DFT results

r²SCAN+SOC run on TaPd6Zn [P4/mmm], at 12 GPa finished: cell volume per atom = 14.1 Å^3/atom
DFT (r2SCAN) run on indium(III) oxide [C2/m], P = 10 GPa finished: cell volume per atom = 11.7 Å^3/atom; vs lab value: In2O3 (R-3c) at ambient pressure: volume 12.61 Å³/atom (diffraction)
TM run on FeWV [P4/nmm] (remark: doubtful) finished: cell volume per atom = 13.5 Å^3/atom
r²SCAN+rVV10 run on RhScLiSb [F4̄3m] finished: cell volume per atom = 16.4 Å^3/atom
mBEEF run on AgTi₂ [I4/mmm], uniaxially strained by -1.5% along [001] finished: cell volume per atom = 16.9 Å^3/atom
DFT (r2SCAN) run on Pd₅NiC₂ [C2] finished: cell volume per atom = 12.6 Å^3/atom
DFT-PBEsol run on Ti₂W₃Ta₃ [Immm], P = 12 GPa finished: cell volume per atom = 15.7 Å^3/atom
MACE-MPA-0 (machine-learned potential) run on NbTaScYO₈ [P2] finished: cell volume per atom = 12.6 Å^3/atom